First-principles data

As measured, unstrained Ga2Se3 (Cc) has a volume of 24.56 Å³/atom (diffraction). PET-OMAD-S (machine-learned potential) predicts that Ga2Se3 (space group I41md) (+2.4% biaxial strain in the (001) plane) has a volume per atom of 28.6 Å3/atom. r2SCAN+rVV10 gives AlGa3GeO8 (space group Cm) a ΔE$_f$ of -2.32 eV/atom. DFT (LDA) gives W3MoS3Se5 (space group P3m1) (at 1.5 GPa) a volume per atom of 18.1 Å3/atom. DFT-PBEsol predicts that Al6As5Sb (space group P-4m2) has a ΔE$_f$ of -0.36 eV/atom. DFT-PBEsol gives YNi2Al (space group P4/mmm) a volume per atom of 14.9 Å3/atom. hybrid DFT (HSE06) gives MgLa$_2$O$_2$ (space group I4/mmm, No. 139) a ΔE$_f$ of -2.34 eV/atom. PET-OMAD-S+D3(BJ) (machine-learned potential) predicts that TlSr$_2$RbI$_6$ (space group R3, No. 146) has a volume per atom of 44.0 Å3/atom. DFT (r2SCAN) predicts that Cu2ZnSnSe3Te (space group Cm) (-1.2% biaxial strain in the (001) plane) has a lowest zone-centre optic mode frequency (negative when imaginary) of 56.10 1/cm. DFT-PBEsol predicts that BaYB2O6 (space group R-3) has a ΔE$_f$ of -2.77 eV/atom. DFT-PBEsol gives ScPd2Sb (space group I4/mmm) (remark: without LO-TO splitting) an ω$_{max}$(Γ) of 222 1/cm. SevenNet-l3i5 (machine-learned potential) predicts that PbMnAg$_2$Te$_4$ (space group I$\bar{4}$2m, No. 121) has a volume per atom of 34.6 Å3/atom. HSE06+BSE gives ZrSnGe$_2$O$_7$ (space group C2, No. 5) a binding energy of the lowest Q = 0 exciton of 0.509 eV, an energy of the lowest optically active exciton of 3.643 eV and a refractive index at 589 nm including excitonic effects of 2.264.